Simulation summary

Measurements on PtTe2 (P-3m1) find a = 4.018, c = 5.212 Å (CdI2 type).
Q: What does PBE+D3(BJ) give for moncheite (platinum ditelluride)?
A: The lattice constant a is 4.051 Å and the lattice constant c is 5.079 Å.

Task: estimate the r2SCAN result for Ag on the Cu site (AgCu) in LiBeIrCu (F-43m, no. 216) (1/8 substitution).
Answer: substitution energy 0.50 eV

Q: What does PBEsol give for the (010) surface of Ti2SnGeO8 (Immm) (9.8 Å film)?
A: The mean distance to the nearest neighbour is 1.898 Å, the distance between the film's outermost nuclei is 9.078 Å and the shortest distance between two atoms is 1.789 Å.

Q: What does PBEsol give for CoIrNi2Si8 (R-3m, no. 166)?
A: The density of states within about 0.4 eV of the Fermi level is 0.210 states/eV per atom, the shear modulus (Hill average) is 64.66 GPa, the Young's modulus (Hill average) is 172.6 GPa, the elastic constant C11 is 268.4 GPa, the elastic constant C12 is 129.1 GPa and the elastic constant C13 is 117.3 GPa.

Experimentally, the (110) surface of InAs (F-43m) has a surface energy of 0.43 J/m² (single crystal, (110) face, indentation).
Q: What does PET-MAD-S 1.6 (machine-learned potential) give for the (110) facet of zincblende indium(III) arsenide (slab thickness = 6.6 Å)?
A: The surface energy is 0.62 J/m².

Measurements on AlAs (zincblende, F-43m) find a band gap of 2.15 eV (300 K, indirect).
Q: What does PBE0 give for aluminum arsenide (Pa-3, no. 205)?
A: The calculated widest gap near the Fermi level is 1.617 eV and the calculated gap between filled and empty levels is 1.617 eV.

Q: What does PET-OMat-S (machine-learned potential) give for the (100) facet of Ga2AlP3 (Imm2, no. 44) (slab thickness = 3.9 Å)?
A: The surface energy is 0.63 J/m².

Q: What does PBEsol give for a neutral Ge interstitial (Ge_{i}) in MgGeNSb (P3m1, no. 156) (supercell size: 36 atoms)?
A: The largest shift of a host atom is 3.707 Å.

Q: What does PBEsol give for CuAg3I4 (P-43m, no. 215)?
A: The hole mass (harmonic mean over directions) is 0.382 m_e, the shear modulus (Hill average) is 8.08 GPa, the Young's modulus (Hill average) is 22.62 GPa, the highest zone-centre vibration of the computed cell is 139.4 cm⁻¹, the energy of mixing from CuI and AgI in the F-43m structure is 4.892 meV/atom and the Poisson's ratio (Hill average) is 0.399.

Task: estimate the r2SCAN result for S on the N site (SN) (next to 4 Mo and 2 W) in WMoN2 (Pmm2, no. 25) (with 25% sulfur).
Answer: density of states within about 0.4 eV of the Fermi level 0.527 states/eV per atom

Task: estimate the PBE result for niobium(IV) carbide (I4/mmm, no. 139) (+0.75% biaxial strain in the (001) plane).
Answer: density of states within about 0.4 eV of the Fermi level 0.379 states/eV per atom

Q: What does HSE06 give for the (11-20) facet of InAlPAs (R3m, no. 160) (slab thickness = 12.4 Å)?
A: The ionization energy is 5.50 eV.

Q: What does MACE-MPA-0+D3(BJ) (machine-learned potential) give for Cd2Zn2TeSe3 (Fmm2, no. 42)?
A: The shear modulus (Hill average) is 16.84 GPa, the Young's modulus (Hill average) is 45.53 GPa, the highest zone-centre vibration of the computed cell is 203.1 cm⁻¹, the energy of mixing from CdZnTe2 and CdZnSe2 in the P-4m2 structure is 12.02 meV/atom, the Poisson's ratio (Hill average) is 0.352 and the longitudinal speed of sound in a polycrystal is 3.655 km/s.

Q: What does PBEsol give for Sc2AlN3 (Immm, no. 71)?
A: The volume is 10.3 Å³ per atom.

Task: estimate the rSCAN result for neutral interstitial He (He_{i}) in aluminium selenide (Cc, no. 9) (30-atom cell, Se-rich growth conditions) (remark: doubtful: it includes the strain energy of another functional's geometry).
Answer: formation energy 0.59 eV

Experimentally, BN (R3m) has an optical gap of 6.15 eV (film, 1 layer, 4 K, deep-UV reflectance contrast).
Q: What does HSE06@PBE give for a 2D sheet of r-boron nitride (number of layers: 2)?
A: The calculated band gap is 5.72 eV.

Task: estimate the RPBE result for Ge substituting for N (site 2 of 6) in InScN2 (Cm) (1 in 18) (remark: doubtful: it includes the strain energy of another functional's geometry).
Answer: substitution energy 3.59 eV

Q: What does PBE give for N on the O site (NO) (next to 2 Fe) in Sr2FeO3Cl (P4/nmm, no. 129) (with 8.33% nitrogen)?
A: The net spin moment of the cell is 17.17 μB and the largest spin moment on one atom is 3.596 μB.

Q: What does SCAN give for Zr2TiS3Se3 (P3m1, no. 156)?
A: The calculated widest gap near the Fermi level is 0.260 eV and the calculated gap between filled and empty levels is 0.260 eV.

Q: What does PBEsol give for the (11-20) facet of In2AsSb (P3m1, no. 156) (slab thickness = 6.7 Å)?
A: The electron affinity is 4.33 eV.

Q: What does PBEsol+D3(BJ) give for a sheet of BiSbTe3 (P2/m) (1 layer)?
A: The calculated smallest direct gap is 1.009 eV.

Task: estimate the r2SCAN result for Hf3Ru2 (P-3, no. 147).
Answer: density of states within about 0.4 eV of the Fermi level 0.725 states/eV per atom

Q: What does r2SCAN give for the (001) facet of cesium triiodide (Pnma, no. 62) (slab thickness = 15.1 Å)?
A: The mean distance to the nearest neighbour is 3.153 Å, the distance between the film's outermost nuclei is 15.19 Å and the shortest distance between two atoms is 2.827 Å.

Task: estimate the r2SCAN result for the (10-10) facet of R8 germanium (R-3, no. 148) (9.4 Å thick hydrogen-passivated film) (remark: doubtful: it includes the strain energy of another functional's geometry).
Answer: surface energy relative to the bulk and H2 molecules 0.286 J/m²

Task: estimate the r2SCAN result for a neutral Pb-on-Se antisite in Pb3S2Se (P-3m1) (36-atom cell, from the pure elements) (remark: doubtful).
Answer: formation energy 3.34 eV

Task: estimate the PBEsol result for CSi3O8 (P-4, no. 81).
Answer: volume 12.2 Å³ per atom

Task: estimate the PBEsol result for the (11-20) facet of B4N3P (P3m1, no. 156) (slab thickness = 6.7 Å).
Answer: ionization energy 4.75 eV

Q: What does PBEsol give for a neutral Y vacancy in MgY2Ge2 (P4/mbm) (30-atom cell, from the pure elements)?
A: The formation energy is 3.78 eV.

Task: estimate the PBE result for a neutral La vacancy in LaCuOSe (P4/nmm) (32-atom cell).
Answer: mean outward shift of the defect site's first shell of neighbours 0.241 Å and largest shift of a host atom 0.242 Å

Q: What does LDA give for Au on the Co site (AuCo) in RuCo2NiSi8 (P4/mmm, no. 123) (1/4 substitution) (remark: doubtful: it includes the strain energy of another functional's geometry)?
A: The substitution energy is 1.96 eV.

Task: estimate the PBEsol result for the (010) facet of SrVN2 (P21/c, no. 14) (slab thickness = 7.3 Å).
Answer: work function 2.97 eV

Q: What does PET-OMAD-S (machine-learned potential) give for the (010) facet of TiVSi4 (Amm2, no. 38) (slab thickness = 3.5 Å)?
A: The surface energy is 2.17 J/m².